Simulation summary

formation of CH3CHC* and an adsorbed hydrogen atom from CH3CH2C* on silicon-terminated C49-type TiSi2(021) (Miller indices for a < c < b) | optB88-vdW//rev-vdW-DF2 (remark: the same calculation in rev-vdW-DF2 missed its lab check) | activation barrier from the adsorbed reactant: 1.09 eV
loss of one H atom from adsorbed HCOOH to the Ni(111) surface, leaving COOH* and H* | RPBE//rev-vdW-DF2 (remark: not checked against measurements) | reaction energy (each species adsorbed separately): -0.18 eV
β-Si3N4(0001) (6.0 NH2/nm², 6.0 NH/nm²), N atom (in Cl3H3MoN2; bonded to 2 H and N; accepting an H bond from N, donating an H bond to Cl) of the adsorbed product of the step N-MoCl4* + N2H4 → N-MoCl3(NHNH2)* + HCl (earlier: MoCl5 binds at N-H and loses Cl as HCl), coverage 0.67 per nm² | r²SCAN+rVV10 (remark: the product may have lower forms) | bond length N-H: 1.02 Å | bond length N-N: 1.42 Å | hydrogen-bond length from H to its acceptor (accepted from N): 2.11 Å | hydrogen-bond length from H to its acceptor (donated to Cl): 2.38 Å | height above the adsorbate-free surface's top heavy atom: 2.7 Å
a-InGaZnO (In:Ga:Zn = 1:3:2) with one O atom replaced by F, mean over sites, Fermi level at the conduction band minimum, against ½F2 and ½O2 | DFT-HSE06 (remark: a learned potential made the glass; not checked against measurements; some of its traps are shallow in r2SCAN, and may ionise in a larger cell) | formation energy (charge -1): 0.46 eV
free-standing 1T-SnS2 monolayer with As at the Sn site | DFT-HSE06 (remark: a lower bound, as the guest's own compounds aren't counted; not checked against measurements) | formation energy when neutral (Sn-rich, with As from solid As): 2.00 eV | formation energy when neutral (S-rich, with As from solid As): 0.64 eV
the reaction N2* → 2 N* on Si-terminated CoSi2(111) precovered with 16.1 Si per nm², 1.12 nm² cell | optB88-vdW//rev-vdW-DF2 (remark: the same calculation in rev-vdW-DF2 missed its lab check on clean surfaces' barriers; the surface itself rearranges; the products may have a lower form, or attract) | reverse activation barrier from the separately adsorbed products: 1.27 eV
bare (111)-oriented copper surface, surface Cu atom (bonded to H and 9 Cu, and to Ge of the adsorbate; 0.1 Å above the adsorbate-free surface's top heavy atom; one of 2 alike) beside intact adsorbed GeH2, coverage 1.14 per nm² | r²SCAN on r²SCAN+rVV10 geometries (remark: at best metastable, as a reacted form is lower) | Bader charge of Cu (ground state): 0.03 e | Bader charge of Cu (with the core hole, counting its charge): 0.54 e
loss of one Br atom from adsorbed AlBr3 to the Mo(110) surface, leaving AlBr2* and Br* | harmonic transition-state theory on r²SCAN+rVV10//rev-vdW-DF2 (remark: the same calculation in rev-vdW-DF2 missed its lab check on barriers; the barrier may be too low, as DFT didn't follow the whole path; no saddle, as the path falls straight to the products; a reactant or product has no intact minimum) | log10 of the backward rate constant in s⁻¹ (300 °C, per site at unit coverages): 8.7
a free-standing (100) film of 2 cation layers cut from rutile (P42/mnm) TiO2, bare | LDA on r²SCAN+rVV10 geometries (remark: not checked against measurements; the film left that phase as it relaxed, and what it became depends on the search; these methods wrongly put other TiO2 phases below rutile) | energy relative to the bulk rutile (P42/mnm) phase: 819.5 meV per cation
the gas-phase dissociative ionization e⁻ + C2H4 → C2H3 + H⁺ + 2 e⁻, parent molecule: ethylene | r²SCAN-D4//ωB97X-D3(BJ) | thermochemical threshold energy at 0 K: 18.07 eV
Al3Lu [#221], interstitial N (N_i) | DFT-r2SCAN (remark: not checked against measurements) | formation energy relative to that of N's most stable site (extreme Al-rich limit, where a native defect costs no energy): 0.37 eV | formation energy relative to that of N's most stable site (extreme Lu-rich limit, where a native defect costs no energy): 0.01 eV | formation energy relative to that of N's most stable site (chemical potentials midway between their two extremes): 0.00 eV
loss of one H atom from adsorbed HCN to the Si/Ti-terminated Ti5Si3(0001) surface, leaving CN* and H* | rev-vdW-DF2 (remark: not checked against measurements; the program warned about an electronic state) | reaction energy (each species adsorbed separately): -0.12 eV
PtPb4 [P4/nbm] | DFT-r2SCAN | lattice constant a: 6.750 Å | lattice constant c: 6.058 Å; vs measured: a = 6.666, c = 5.978 Å (powder X-ray diffraction)
HCl on bare, buckled-dimer Si0.5Ge0.5(100) with p(2×2) periodicity, coverage 0.82 per nm², intact | RPA@PBEsol//r²SCAN+rVV10 (remark: not checked against measurements; one random arrangement of the alloy; at best metastable, as a reacted form is lower in r2SCAN+rVV10) | adsorption energy (negative if bound): -0.25 eV
amorphous InGaZnO4 generated with a cooling rate of 270 K/ps, O atom (bonded to 2 In and 1 Zn; to 3 In and 1 Zn without the defect; 2.75 Å from the defect) at an O vacancy holding one H (charge +1; as H on metal; the missing O was bonded to 2 In, 1 Ga and 1 Zn; nearest metals Ga at 1.8 Å, Zn at 2.2 Å, In at 2.6 Å, In at 2.8 Å and Ga at 3.3 Å) | LAK on r²SCAN geometries (remark: such values missed their lab check; a learned potential made the glass) | quadrupole coupling C_Q of ¹⁷O: -3.40 MHz
amorphous Al2O3 film surface with an areal OH density of 7.2/nm², reaction O-H* + Hf(NMe2)4 → O-Hf(NMe2)3* + HNMe2 (Hf(NMe2)4 = tetrakis(dimethylamido)hafnium) at a full inhibitor layer of ethanol (bound by EtOH + OH* → C2H5O* + H2O; 5.4 per nm²), less one molecule per cell,, 1.11 nm² cell | r²SCAN+rVV10 (remark: not checked against measurements; from a constrained structure, not a true saddle; one patch of a glass that a learned potential made; the slab has a lower form) | transition-state energy (relative to the separated reactants): 0.59 eV | activation barrier (from the adsorbed state): 1.46 eV